Simulation summary

ScWB4 [Cmmm], no spin / r2SCAN / atomic volume: 9.1 Å³ per atom
hexagonal Lu₂NiOs₃ [P6₃/mmc] / PBE / magnetization M: 0.00 Bohr magnetons per atom
Dy2Ni3B6 [Cmmm] / PBE (remark: 4f moments left out) / magnetization M: 0.00 Bohr magnetons per atom
cubic KBH₄ [Fm3̄m] / r2SCAN / magnetization M: 0.00 Bohr magnetons per atom
tetragonal Ag₂GaBS₄ [I4̄] / r2SCAN / magnetization M: 0.00 Bohr magnetons per atom
orthorhombic AgHgSBr [Pmma] / PBE / atomic volume: 28.5 Å³ per atom; vs experimental value: volume 26.49 Å³/atom (diffraction)
monoclinic MnRuOs₃ [P2/m] / r2SCAN / density: 17.46 g/cc / formation energy ΔE_cp relative to the most competing phases: 30 meV per atom / atomization energy per atom: 6.80 eV atom⁻¹ / Fermi-level density of states: 0.69 per eV per atom
H3IO2 [P21] / r²SCAN+D4 / atomic volume: 15.0 Å³ per atom